Computed values

## CsMn2PO in Cmcm
r2SCAN+rVV10 results
theoretical band gap: 1.43 eV

## K4NiSn4 in No. 86
r2SCAN results
energy of formation: -0.23 eV/atom

## LiWS2 in P-1
r2SCAN results
density: 6.87 g/cm³
energy above competing phases: 63 meV/atom
cohesive energy: 4.88 eV/atom

## Pd2Sb in No. 129, no spin
r2SCAN results
density: 10.32 g/cm³
cohesive energy: 3.98 eV/atom
states at Fermi level: 0.624 per eV per atom
experiment: Pd2Sb (naldrettite, Cmc21): density 10.694 g/cm³ (calculated from X-ray cell)

## MgMoO4W in No. 46
r2SCAN+U results
largest atomic moment: 1.71 μB
magnetisation: 0.00 T

## AcO4Ta in No. 88
DD-RSH-CAM with spin-orbit coupling results
theoretical band gap: 7.86 eV

## MnNaP in No. 129
a test of r2SCAN's magnetic order (no splitting calculated) results
mean altermagnetic splitting in HSE06: 0.000 eV

## Cs4Mn3O15V4 in No. 12
r2SCAN results
density: 3.88 g/cm³
energy above competing phases: 38 meV/atom
cohesive energy: 5.25 eV/atom

## K4PbO3 in P-1
r2SCAN results
density: 3.74 g/cm³
energy above competing phases: 20 meV/atom
cohesive energy: 3.19 eV/atom

## Cs3Li2Cl5 in P-4m2
r2SCAN+rVV10 results
density: 3.45 g/cm³
energy above competing phases: 18 meV/atom
cohesive energy: 3.45 eV/atom

## AgCuS in Cmcm
r2SCAN+rVV10 results
theoretical band gap: 0.99 eV
experiment: AgCuS (room-temperature orthorhombic (beta), Cmc21): band gap 1.25 eV (powder, 300 K, diffuse reflectance)

## Br6Cs2CuFe in No. 139, element: Fe
PBEsol+U+V results
mean U by linear response: 6.05 eV
mean V to the ligands by linear response: 0.36 eV
d share of the valence-band top by PBEsol+U+V: 53 %

## MgCl2 in P-3m1
PBE results
theoretical band gap: 5.66 eV
experiment: MgCl2 (R-3m): band gap 9.2 eV

## Fe2Se3 in Pmmn
HSE06 results
theoretical band gap: 1.48 eV

## Ni3V2O8 in P21/c
r2SCAN results
largest atomic moment: 1.59 μB
magnetisation: 0.00 T
lead of parallel spins over the best other order: -28 meV per magnetic atom
experiment: Ni3V2O8 (Cmce): ordered moment 2.28 μB (single crystal, for Ni, 0.1 K, single-crystal neutron diffraction)

## AlB2-type BaGa2 in P6/mmm
PBE results
density: 5.20 g/cm³
energy above competing phases: -35 meV/atom
cohesive energy: 2.86 eV/atom
states at Fermi level: 0.71 per eV per atom

## HO2SrV in No. 123, double counting: following, kelvin: 600
PBEsol+DMFT at 600 K results
magnetic ions' share of the states at the poorer edge of the gap by DMFT, taken as 0 if there is no gap or a wide band sets it: 0.0 %

## Cl3KNi in No. 194
r2SCAN+U+rVV10 results
largest atomic moment: 1.66 μB
magnetisation: 0.00 T
lead of parallel spins over the best other order: -9 meV per magnetic atom

## natroxalate (CNaO2)
PBE results
volume: 12.5 Å³/atom
experiment: volume 11.92 Å³/atom (295 K, diffraction)

## BaC4N4Pt in No. 12
r2SCAN+rVV10 results
net moment: 0.00 μB/atom

## F4PbPd in No. 140
HSE06 results
net moment: 0.00 μB/atom

## AgAu2KSe2 in No. 12
HSE06 results
theoretical least direct gap: 2.16 eV
density: 6.27 g/cm³
energy above competing phases: 12 meV/atom

## B4N3Nb3Ta2 in No. 187
r2SCAN results
energy of formation: -0.99 eV/atom

## Ba2Hg in No. 123
r2SCAN results
net moment: 0.03 μB/atom